Simulation summary

Experimentally, TiO2 (P42/mnm) has a volume of 10.38 Å³/atom (diffraction). Calculations on rutile TiO2 (space group P42/mnm) with SevenNet-l3i5 (machine-learned potential) yield a V/N of 10.7 Å^3/atom. Calculations on the scandium silver germanide ScAgGe (space group P6̄2m, hexagonal) with PBEsol yield a V/N of 17.9 Å^3/atom. With SevenNet-0 (machine-learned potential), we obtain for the calcium magnesium telluride Ca₃MgTe₈ (space group R3̄, rhombohedral) a V/N of 34.6 Å^3/atom. With PBEsol, we obtain for ordered Ga₀.₅Al₀.₅InO₃ (space group R3, rhombohedral) a V/N of 10.6 Å^3/atom.